Si5Se7 (C2/m) by HSE06 hybrid DFT (remark: doubtful: it relaxed to a cell whose proportions differ from the given one's by over 8%) -> volume 23.7 Å³/atom
MoHf<sub>2</sub>S<sub>6</sub> (R-3) by r2SCAN+rVV10 -> energy of formation -1.45 eV/atom
CdCo<sub>3</sub>O<sub>4</sub> (P-4m2) by PBEsol+SOC (remark: not the ground state) -> theoretical band gap 0.00 eV
Heusler FeCo<sub>2</sub>Ga, under uniaxial strain of -1.5% in the [111] direction by PBEsol+DMFT -> theoretical band gap 0.00 eV; vs experiment: unstrained FeCo2Ga (Fm-3m): band gap 0 eV (metallic, no gap)
YVCu<sub>2</sub>Te<sub>4</sub> (P2/m) by optPBE-vdW -> net moment 0.27 μB/atom
BeNaAgSiSe<sub>4</sub> (I-4), ε = -2.4% along [110], all other strain components zero by RS-DDH -> theoretical smallest direct gap 2.938 eV
CaYSe<sub>2</sub> (P4/mmm) by HSE06 hybrid DFT -> density of states within about 0.2 eV of the Fermi level 0.254 states/eV per atom, mean Fermi velocity 8.703 10⁵ m/s
HfTe (I4<sub>1</sub>md) by SCAN -> volume 22.9 Å³/atom
AlNbO<sub>4</sub> (I-4m2), (001) biaxial strain, ε = -1% by DFT (PBEsol) (remark: without LO-TO splitting) -> top optical phonon 727 cm-1
Zr6Si2Al (P-62m) by DFT (PBEsol) -> shear modulus (Hill average) 53.27 GPa, Young's modulus (Hill average) 139.4 GPa, elastic constant C11 190.0 GPa, elastic constant C12 87.78 GPa, elastic constant C13 94.82 GPa, elastic constant C33 158.0 GPa
MoTlOCl<sub>4</sub> (C2) by rVV10 -> hole mass (harmonic mean over directions) 1.125 m_e, shear modulus (Hill average) 12.21 GPa, Young's modulus (Hill average) 30.80 GPa, largest spin moment on one atom 0.457 μB, Poisson's ratio (Hill average) 0.261
Zr2AgAl (P4/mmm), +0.5% uniaxial strain along [110] by EAM (force field) -> volume 20.6 Å³/atom
Mg<sub>2</sub>Be<sub>3</sub>S<sub>2</sub>Se<sub>3</sub> (R3m) by DFT (PBEsol) -> lowest optical phonon at the zone centre (negative if imaginary) 39.90 cm⁻¹, mean electronic relative permittivity 5.343, long-wavelength refractive index (mean over directions) 2.311, birefringence (extraordinary less ordinary index) -0.009
HfRhPt (P63/mmc) by PET-MAD-S 1.6 (machine-learned potential) -> energy of formation -1.01 eV/atom
ScTiRe<sub>4</sub> (F-43m), at the lattice parameters of ScTiMn<sub>4</sub> by r2SCAN meta-GGA -> density of states within about 0.2 eV of the Fermi level 0.758 states/eV per atom
ordered In<sub>0.2</sub>Ga<sub>0.4</sub>Al<sub>0.4</sub>N (R3m) by B1WC -> theoretical smallest direct gap 2.003 eV